Simulation summary

With hybrid DFT (HSE06), we obtain for NbVS4Cl4 [C2] a calculated Eg^dir of 2.28 eV.
When CuCl (sphalerite, F-43m) is measured, the band gap is 3.4 eV (4.2 K, direct). Calculations on CuCl [I41/amd] with hybrid DFT (HSE06) yield a calculated Eg^dir of 3.00 eV.
Calculations on Sr2Cu3O4I2 [I4/mmm] with r2SCAN+rVV10 yield a calculated Eg^dir of 1.02 eV.
With r2SCAN+rVV10, we obtain for AlO(OH) [R3m] (spin polarization neglected) a calculated Eg^dir of 6.89 eV.
With DFT (r2SCAN), we obtain for AgTe3 [C2] a calculated Eg^dir of 0.27 eV.
Measurements on PbSe (rocksalt, Fm-3m) find a smallest direct gap of 0.29 eV (300 K). Calculations on PbSe [P4/nmm] with r2SCAN+rVV10 yield a calculated Eg^dir of 0.86 eV.
Calculations on Bi3O4I [P4/mmm] with hybrid DFT (HSE06) yield a calculated Eg^dir of 2.70 eV.
With hybrid DFT (HSE06), we obtain for Sc2O2S [P63/mmc] a calculated Eg^dir of 3.79 eV.
With r2SCAN+U+rVV10, we obtain for KPdCrF6 [F-43m] a calculated Eg^dir of 2.34 eV.
Calculations on LiOH·H2O [Cm] with hybrid DFT (HSE06) yield a calculated Eg^dir of 6.86 eV.
Calculations on SrMg2N2 [P-3m1] with HSE06+D3 yield a calculated Eg^dir of 3.25 eV and a volumetric mass density of 4.00 g cm⁻³.
When KClO3 (P21/m) is measured, the band gap is 8.0 eV (reflection and photoemission yield spectra) and the density is 2.32 g/cm³ (monoclinic, specific gravity). Calculations on monoclinic KClO3 [P21/m] with HSE06+D3 yield a calculated Eg^dir of 7.30 eV, a volumetric mass density of 2.43 g cm⁻³ and an E_compound − E_competing phases of 126 meV per atom.
With r2SCAN+rVV10, we obtain for KSbAsCl7 [Ima2] a calculated Eg^dir of 3.68 eV.
With hybrid DFT (HSE06), we obtain for Li2In2SnSi [I-42d] a calculated Eg^dir of 0.41 eV.
With DFT (r2SCAN), we obtain for BaReO3 [C2/m] a calculated Eg^dir of 0.82 eV.
With r2SCAN+rVV10, we obtain for Mn3ScO5H [C2/m] a calculated Eg^dir of 0.97 eV.
With hybrid DFT (HSE06), we obtain for LaPtO3 [P21/c] a calculated Eg^dir of 2.52 eV.
In experiments on Sb2S3 (Pnma), the smallest direct gap is 1.72 eV (single crystal, optical absorption). With hybrid DFT (HSE06), we obtain for Sb2S3 [I-43d] a calculated Eg^dir of 2.67 eV.
Calculations on NaSrRe3O12 [P63/m] with hybrid DFT (HSE06) yield a calculated Eg^dir of 6.00 eV, a calculated electronic band gap Eg with SOC included of 5.95 eV, a volumetric mass density of 4.73 g cm⁻³ and an E_compound − E_competing phases of -20 meV per atom.
Calculations on CsBe4AsP2 [P4/mmm] with r2SCAN+rVV10 yield a calculated Eg^dir of 1.26 eV.
Calculations on OsSiSe [P21/c] with hybrid DFT (HSE06) yield a calculated Eg^dir of 1.70 eV.
Calculations on Li2SiAs2 [P212121] with hybrid DFT (HSE06) yield a calculated Eg^dir of 2.00 eV.
Measurements on CsCl (CsCl type, Pm-3m) find a band gap of 8.3 eV (mostly low-temperature values). With DFT (PBE), we obtain for CsCl [I4/mmm] a calculated Eg^dir of 4.51 eV.
Calculations on Tl7Ni2F11 [Imm2] with r2SCAN+U yield a calculated Eg^dir of 3.31 eV.
With r2SCAN+rVV10, we obtain for Na2GeN2 [Pbcn] (spin polarization neglected) a calculated Eg^dir of 2.17 eV.
Calculations on K2Nb2O5S [P4mm] with hybrid DFT (HSE06) yield a calculated Eg^dir of 2.25 eV.
Calculations on RbKHgTe2 [I-4m2] with HSEsol yield a calculated Eg^dir of 0.38 eV, a volumetric mass density of 5.20 g cm⁻³ and an E_compound − E_competing phases of 194 meV per atom.
With HSEsol, we obtain for Ba2SrAg3P3 [P3m1] a calculated Eg^dir of 1.10 eV, a volumetric mass density of 5.91 g cm⁻³ and an E_compound − E_competing phases of 6 meV per atom.
With hybrid DFT (HSE06), we obtain for NaAuO [I4/mmm] a calculated Eg^dir of 2.72 eV.
Calculations on La2Ac2N2Te3 [C2/m] with r2SCANh yield a calculated Eg^dir of 2.10 eV and a volumetric mass density of 6.90 g cm⁻³.
Calculations on KCoPdF6 [P1] with r2SCAN+U yield a calculated Eg^dir of 0.83 eV.
When CuBr (cubic, F-43m) is measured, the band gap is 2.94 eV (293 K). Calculations on CuBr [Cmcm] with hybrid DFT (HSE06) yield a calculated Eg^dir of 1.82 eV.